We ran GLLB-SC on ZnHgS2 [P21/m] and found that its hole effective mass (harmonic mean over directions) is 0.395 m_e. When CuIrS₄ [Cmmm, no. 65] is calculated with r2SCAN meta-GGA, the mass per unit volume is 5.940 g/cm3, the average nearest-neighbor distance is 2.317 Å, the a is 7.512 Å, the lattice parameter b is 7.947 Å, the unit-cell parameter c is 3.596 Å and the mean distance d_avg of the 3 nearest atoms from the S site is 2.346 Å. When ordered Rb₀.₅K₀.₅HI₂ [I422, no. 97] (I422 chemical order, 33% hetero-pairs) is calculated with MACE-MPA-0 (machine-learned potential), the mean atomic volume is 37.9 A^3/atom. When TiNbSe₄ [Cmmm, no. 65] is calculated with DFT-LDA, the enthalpy of formation is -0.86 eV/atom. When HgCs₂Se₂ [C2/m, no. 12] ((001)-plane biaxial strain: +2.4%, cell clamped out of plane) is calculated with r2SCAN meta-GGA, the hole effective mass (harmonic mean over directions) is 1.314 m_e, the strain-induced change in total energy is 3.975 meV atom⁻¹ and the ⟨σ_∥⟩ (tension positive) is 0.640 GPa. We ran DFT (PBEsol) on M'-LuTaO4 [P2/c] and found that its median of the energy distribution of optical transitions is 8.469 eV. Experiment gives unstrained Sr3V2O7 (tetragonal, I4/mmm) a = 3.839, c = 20.25 Å (polycrystal, powder X-ray diffraction). We ran r2SCAN meta-GGA on Ruddlesden–Popper Sr3V2O7 [I4/mmm] (+2.4% uniaxial strain along [100]) and found that its unit-cell parameter c is 20.02 Å, its mass per unit volume is 5.242 g/cm3, its average nearest-neighbor distance is 2.088 Å, its smallest first-neighbour distance of strontium is 2.492 Å, its maximum distance from Sr to its first-shell neighbors is 2.753 Å and its average transverse strain is -0.628 %. We ran r2SCAN meta-GGA on Zn₄NiLu [F4̄3m, no. 216] and found that its enthalpy of formation is -0.20 eV/atom. When NiCo₃Lu₂Si₄ [C222, no. 21] is calculated with HSE06 hybrid DFT, the density of electronic states g(E) within roughly 0.4 eV on either side of the Fermi level is 0.373 states/eV per atom. In the lab, AgInTe2 (I-42d) shows a transverse speed of sound of 1.504 km/s (polycrystal, 295 K, ultrasonic pulse-echo) and a Debye temperature of 156 K (calorimetric, low-temperature heat capacity). We ran SevenNet-l3i5 (machine-learned potential) on AgInTe2 [P21] and found that its polycrystalline transverse sound velocity is 1.356 km/s and its Debye temperature (elastic) is 138.8 K. When Hf4PtPd [P4/mmm] (+0.75% biaxial strain in the (001) plane) is calculated with r2SCAN meta-GGA, the mean atomic volume is 19.2 A^3/atom. When AlGa₆N₃As₄ [R3m, no. 160] (keeping the In₆AlN₃As₄ lattice) is calculated with DFT (PBEsol), the average nearest-neighbor distance is 2.387 Å and the mean radius of the first coordination shell around the gallium site is 2.601 Å.